Computed values

Crystal  Symmetry  System  experiment  Theory  Remark  Result
C3H20N4Se10  Fmm2  -  -  LDA  doubtful: it includes the strain energy of another functional's geometry  formation energy per atom -0.2 eV/atom
UBiTe (uranium bismuth telluride)  P4/nmm  +1% biaxial strain in the (001) plane  unstrained UBiTe (P4/nmm): saturation moment per atom = 0.7333 μB (single crystal, along c, 2 K, VSM magnetisation against field)  mBEEF  -  net spin moment 0.9 μB per atom
C₈H₇ClO₂Ru  P1̄  +1% biaxial strain in the (001) plane  -  r2SCAN+D3(BJ)  -  cell volume per atom 12 Å3/atom
C8H24Cl2CuN4O8  P-1  -  -  PBEsol+D3(BJ)  -  net spin moment 0.0 μB per atom
MnPd2Co  I4/mmm  -  -  HSE  doubtful: it includes the strain energy of another functional's geometry  formation energy per atom -0.4 eV/atom
ordered Mg₀.₅Cd₀.₅Te  P4̄m2  -  -  GGA-PBEsol  -  C13 33.61 GPa; C33 48.23 GPa; C44 17.79 GPa; ν_VRH 0.352; longitudinal acoustic velocity (polycrystalline average) 3.412 km s⁻¹; shear sound speed (polycrystalline) 1.632 km s⁻¹
Ti₆In₂C (titanium indium carbide)  Fm3̄m  -  -  r²SCAN  -  formation energy per atom -0.4 eV/atom
NaMgYI₆ (sodium magnesium yttrium iodide)  P312  -  -  GGA-PBEsol  -  elastic Debye temperature θD 124.2 K
Fr4K2ICl5  P-3m1  at 2 GPa  -  r²SCAN  -  directional harmonic mean hole mass ⟨1/mh*⟩⁻¹ 1.555 m_e
Cr₂InC (chromium indium carbide)  P6₃/mmc  on the lattice of V2InC  -  r²SCAN  -  average DOS within approximately ±0.2 eV of the Fermi level 0.697 states/eV per atom; DOS spin polarization near EF 40.03 %; maximum spin magnetic moment on a single atom 2.442 μ_B
SnO₂ (tin oxide)  Pbca  -  SnO2 (P42/mnm): volume = 11.92 Å³/atom (diffraction)  MACE-MPA-0 (machine-learned potential)  -  cell volume per atom 13 Å3/atom
HfSn₃S₇Se  R3m  -0.8% biaxial strain in the (0001) plane  -  SCAN  -  electron band mass 0.42 m_e
beta-MnB  -  -0.75% uniaxial strain along [010]  unstrained MnB (Pnma): saturation moment per atom = 0.96 μB (0 K)  r²SCAN  -  net spin moment 1.0 μB per atom
Sn3Ge4Si3  Imm2  -  -  N12  doubtful: it includes the strain energy of another functional's geometry  formation energy per atom 0.1 eV/atom
Cd₅ZnS₂Te₄  Cm  +1.5% biaxial strain in the (001) plane  -  r²SCAN  -  cell volume per atom 31 Å3/atom
Au₂GeSe₃  Cm  -  -  GGA-PBEsol  -  average Au-site bond length (4 nearest neighbors) 2.677 angstrom
ZnHg₄Se₂Te₃  I4̄m2  -0.5% biaxial strain in the (001) plane  -  HSE  -  theoretical lowest direct bandgap 0.159 eV
chalcopyrite AgGaSe₂  -  +2.25% shear strain between [001] and [110]  -  vdW-DF3-opt1  -  strain energy Es 0.703 meV atom⁻¹; shear stress 0.429 GPa
Ag₂ZnBr₂I₂  P1  -  -  RS-DDH  -  theoretical band gap 3.7 eV
C₆H₄Br₂O₂S  Pc  +1% biaxial strain in the (001) plane  -  r2SCAN+D3(BJ)-ATM  -  directional harmonic mean hole mass ⟨1/mh*⟩⁻¹ 5.282 m_e; strain energy Es 0.126 meV atom⁻¹; mean biaxial stress (tension positive) 0.157 GPa
ordered Hf₀.₅Ti₀.₅O₂  P4̄m2  -  HfTiO4 (orthorhombic alpha-PbO2 type, disordered, Pbcn): formation enthalpy = -2034 kJ/mol (powder, 298 K, oxide-melt solution calorimetry with tabulated oxide enthalpies)  r²SCAN  -  formation energy per atom -3.5 eV/atom
TiVMn₄ intermetallic  P3̄m1  on the lattice of TiNbMn4  -  MVS  -  average DOS within approximately ±0.4 eV of the Fermi level 1.409 states/eV per atom
Ca₃AsClBr₂  P4/mmm  -  -  GGA-PBEsol  -  electron band mass 0.38 m_e
Pd5Ni2Si2Ge2  P3m1  -  -  r²SCAN  -  average DOS within approximately ±0.4 eV of the Fermi level 0.352 states/eV per atom